Simulation summary

Task: estimate the LAK result for Cu.
Answer: V/N 12.2 Å^3/atom
Experimentally, it has a volume of 11.60 Å³/atom (diffraction).